Simulation summary

According to DD-r2SCANH, cubic Sr<sub>2</sub>ScAuO<sub>6</sub> in Fm-3m has a theoretical minimum vertical band gap of 3.377 eV.
According to SCAN+rVV10, CsCl-type lanthanum antimonide has an average volume per atom of 30.6 A^3/atom. Experiment gives LaSb (Fm-3m) a volume of 34.35 Å³/atom (diffraction).
At the LDA level, cubic SrPbGe<sub>2</sub>O<sub>6</sub> in Fm-3m (uniaxially strained by -0.75% along [111]) shows an E<sub>strained</sub> − E<sub>unstrained</sub> of 0.730 meV atom⁻¹ and a longitudinal stress in uniaxial tension (+) or compression (−) of -2.875 GPa.
At the PBEsol level, triclinic SrCu<sub>2</sub>AsF<sub>8</sub> in P-1 shows a spin polarization near the Fermi level of -94.09 % and a largest local spin magnetic moment μ<sub>spin</sub> of 0.404 μ_B.
According to r2SCAN+rVV10, monoclinic MoPt<sub>2</sub>Se<sub>5</sub>Te in Cm (under uniaxial strain of +1.5% in the [010] direction, other dimensions fixed) has an E<sub>strained</sub> − E<sub>unstrained</sub> of 1.969 meV atom⁻¹ and a longitudinal stress in uniaxial tension (+) or compression (−) of 1.896 GPa.
According to PBEsol+DMFT, monoclinic Ni<sub>8</sub>As<sub>2</sub>P in C2/m has a maximum dynamically screened moment of a d shell in the paramagnetic state of 0.070 μ_B, a maximum short-time (τ = 0) d-shell moment of 0.990 μ_B and an effective mass enhancement of 1.381.
At the MACE-MPA-0 (machine-learned potential) level, tetragonal Ba<sub>2</sub>HfTaO<sub>6</sub> in P4/mmm ((110) biaxial strain, ε = +1%) shows an average volume per atom of 14.7 A^3/atom.
At the PET-OMat-S (machine-learned potential) level, Fe5Al3 in Im-3m (-1% biaxial strain in the (001) plane) shows an E<sub>strained</sub> − E<sub>unstrained</sub> of 1.312 meV atom⁻¹ and an average in-plane stress (tensile positive) of -1.808 GPa.
According to r2SCAN, tetragonal LaSbO<sub>4</sub> (lanthanum orthoantimonate) in I4<sub>1</sub>/a (remark: doubtful) has a hole effective mass m<sub>h</sub>* harmonically averaged over directions of 4.013 m_e.
According to r2SCAN+D4, a 2D sheet of CuCl<sub>2</sub> (cupric chloride) has a largest local spin magnetic moment μ<sub>spin</sub> of 0.551 μ_B.
According to PBEsol, monoclinic MnIrZn<sub>4</sub> in C2/m (uniaxially strained by +1.5% along [100]) has a near-Fermi-level density of states (DOS, window half-width ≈ 0.4 eV) of 0.360 states/eV per atom, a largest local spin magnetic moment μ<sub>spin</sub> of 3.519 μ_B, an E<sub>strained</sub> − E<sub>unstrained</sub> of 1.651 meV atom⁻¹ and a longitudinal stress in uniaxial tension (+) or compression (−) of 2.613 GPa.
According to TASK, cubic inverse perovskite Sr<sub>3</sub>SiO has a theoretical bandgap of 0.66 eV. As measured, Sr3SiO (Pnma) has a band gap of 0.84 eV (powder, diffuse reflectance).